crystal & symmetry & system & method & remark & result & expt. \\
\hline
GaAlNSb & Pmm2 & - & DFT (r2SCAN) & - & cell volume per atom 19 Å³/atom & - \\
KPb2Br5 & I4/mcm & - & DFT-PBEsol & - & θD^el 143.9 K & - \\
BaPbTi2O6 & Pmm2 & (100) biaxial strain, ε = -3% & AM05 & doubtful: it relaxed to a cell whose proportions differ from the given one's by over 8% & hole effective mass (harmonic mean over directions) 1.244 m_e; total energy per atom referenced to zero strain 15.16 meV/atom; mean in-plane normal stress in the tension-positive convention -6.651 GPa & - \\
Pd3PtGe2V2 & Pm & - & SevenNet-l3i5 (machine-learned potential) & without LO-TO splitting & highest phonon wavenumber at q = 0 (without LO–TO splitting) 228 cm^-1 & - \\
cubic Sr2Si & Fm-3m & - & SevenNet-l3i5 (machine-learned potential) & - & ΔEf -0.3 eV/atom & Sr2Si (Pnma): formation enthalpy -119.1 kJ/mol (powder, 298 K, Knudsen effusion mass spectrometry and weight loss) \\
Sn3Pb3C4Ge2 & P3m1 & - & rev-vdW-DF2 & - & ΔEf 1.0 eV/atom & - \\
IrCuAl & F-43m & - & PET-OMat-S (machine-learned potential) & - & isotropic shear modulus μ (Hill approximation) 3.16 GPa; aggregate Young's modulus Y (VRH) 9.42 GPa; C11 161.4 GPa; C12 158.3 GPa; C44 5.02 GPa; Poisson's ratio νH in the Hill approximation 0.490 & - \\
10H-SiC & P3m1 & at 5 GPa & GLLB-SC & - & calculated Eg^dir 4.443 eV & SiC (3C, F-43m) at ambient pressure: smallest direct gap 6.0 eV (298 K) \\
InBP2 & P3m1 & - & MACE-MPA-0 (machine-learned potential) & without LO-TO splitting & highest phonon wavenumber at q = 0 (without LO–TO splitting) 584 cm^-1 & - \\
Mg2HgZnO4 & P4/mmm & (100) biaxial strain, ε = +0.5% & DFT-PBEsol & - & calculated band-gap energy 0.0 eV & - \\
Ce3Sn & Pm-3m & - & DFT-PBEsol & - & density 8.720 g/cc; average distance from each atom to its closest neighbor 3.311 Å; unit-cell edge length a 4.682 Å; Sn-site bond length averaged over the 12 nearest neighbours 3.311 Å & a = 4.927 Å (diffraction) \\
BaPCl & Cc & - & DFT-PBE & - & calculated band-gap energy 0.8 eV & - \\